Crystal	Space group	System	Theory	Remark	Result	observed
CaMg2P2O8	P-3	-	optPBE-vdW	-	computed minimum vertical band gap 4.912 eV	-
HfTiGe2O8	Cmmm	-	HSE06	-	computed minimum vertical band gap 3.104 eV	-
NaScPb2O6	R3	+1% biaxial strain in the (10-10) plane, other dimensions held	MS2	-	computed minimum vertical band gap 1.119 eV	-
ScBiO3	Cc	+3% biaxial strain in the (100) plane	mBEEF	-	computed minimum vertical band gap 3.355 eV	-
ZrSn2S4Se2	P3m1	-3% uniaxial strain along [11-20]	HSE06+D3(BJ)	-	computed minimum vertical band gap 1.490 eV; strain energy Es 8.731 meV/atom; uniaxial stress σ (positive in tension) -4.265 GPa	-
LaYCN2O2	P3m1	at 20 GPa	evGW0@PBEsol	-	computed minimum vertical band gap 5.658 eV	-
AlB2As3	I-4m2	at 2.5 GPa	r²SCAN+D3(BJ)	-	computed minimum vertical band gap 0.921 eV	-
InAl3P3Sb	P3m1	on the lattice of InGa3P3Sb	GW (G0W0 from r²SCAN)	-	computed minimum vertical band gap 1.347 eV	-
cubic strontium chloride	-	-	GW (G0W0 from r²SCAN)	-	computed minimum vertical band gap 8.255 eV	band gap = 7.5 eV
Mg2KInS4	I-42m	on the lattice of Mg2AgInS4	r²SCAN+D4	-	computed minimum vertical band gap 3.358 eV	-
Cs2Al2P2S	C2/m	-	HSE06	-	computed minimum vertical band gap 2.825 eV	-
HfO2	P42/nmc	at 5 GPa	LDA	-	computed minimum vertical band gap 4.640 eV	HfO2 (monoclinic, P21/c) at ambient pressure: smallest direct gap = 5.61 eV (powder, 300 K, diffuse reflectance)
Zn2AlBiO6	R3	-1% biaxial strain in the (11-20) plane	PBE0	-	computed minimum vertical band gap 3.338 eV	-
BaSrW2O8	I-4m2	-	PBEsol	-	computed minimum vertical band gap 4.560 eV	-
ordered Sn0.125Si0.875	P-4m2	+0.5% biaxial strain in the (001) plane	TPSS	-	computed minimum vertical band gap 0.385 eV	-
CdI2-type nickel dioxide	-	+1.2% shear strain between [1-100] and [0001]	HSE06+D3	-	computed minimum vertical band gap 2.843 eV; strain energy Es 0.047 meV/atom; shear stress -0.015 GPa	-
ordered Cd0.25Hg0.75S	P-43m	-	TM	doubtful: the gap is so narrow that the bands may be crossed or inverted	computed minimum vertical band gap 0.024 eV	-
RbIrSe2	P-3m1	-	HSE06	-	computed minimum vertical band gap 2.214 eV	-
selenium dioxide	Pmc2_1	+2% uniaxial strain along [010]	HSE06+D3	-	computed minimum vertical band gap 5.553 eV	-
GaAl2BAs4	Pm	-	LDA	-	computed minimum vertical band gap 0.679 eV	-
LuZrSbO6	P312	-	PBEsol	-	computed minimum vertical band gap 3.086 eV	-
Ge3Si	P3m1	+1% biaxial strain in the (0001) plane	evGW0@r²SCAN	-	computed minimum vertical band gap 0.672 eV	-
ScAgSe2	R3m	-1.5% uniaxial strain along [0001]	N12-SX	-	computed minimum vertical band gap 2.574 eV	-
In4P2AsSb	P3m1	-	r²SCANh+SOC	-	computed minimum vertical band gap 0.339 eV	-
ScGaAl2N4	Cm	-3% uniaxial strain along [001], other dimensions held	AM05	-	computed minimum vertical band gap 3.626 eV	-
beta-molybdenum disilicide	P6_222	-	PBEsol	doubtful: the gap is so narrow that the bands may be crossed or inverted	computed minimum vertical band gap 0.535 eV	-
calcium fluoride	Fm-3m	-2% uniaxial strain along [110]	HSE06	-	computed minimum vertical band gap 9.726 eV	unstrained CaF2 (Fm-3m): smallest direct gap = 12.1 eV (far-UV reflectance)
ScBrI2	P21/m	-	HSE06	-	computed minimum vertical band gap 2.693 eV	-
Rb3TlCl4	I4/mmm	-3% biaxial strain in the (100) plane	BLYP	-	computed minimum vertical band gap 3.770 eV	-
W2Mo2S7Se	P3m1	-	HSE06+D3(BJ)	-	computed minimum vertical band gap 1.847 eV	-
Zn2GeSiN4	I-42m	-3% uniaxial strain along [001]	evGW0@r²SCAN	-	computed minimum vertical band gap 3.620 eV	-
ordered Hg0.5Zn0.5Se	P-4m2	-	HLE17	-	computed minimum vertical band gap 0.751 eV	-